Compound	Space group	Theory	Remark	Result	measured
IrRu	R3̄m	DFT (PBE)	-	DOS within ~0.2 eV of EF 0.895 states/eV per atom; mean magnitude of the group velocity on the Fermi surface 7.061 10⁵ m/s; direction-averaged ωp 9.941 eV; in-plane Drude plasma frequency 10.10 eV; ωp ∥ c 9.610 eV; orientationally averaged ρλ figure of merit 3.991 10⁻¹⁶ Ω m²	-
TaW₃GeSi₇	Imm2	DFT (PBEsol)	-	E_form -0.40 eV/atom	-
Cr₂O₃ (chromium(III) oxide)	R3̄c	MACE-MPA-0 (machine-learned potential)	-	volume 10.3 Å³/atom	volume = 9.66 Å³/atom (diffraction)
AlGaSc₂O₆	R3	r2SCAN meta-GGA	doubtful	hole effective mass (harmonic mean over directions) 1.970 m₀	-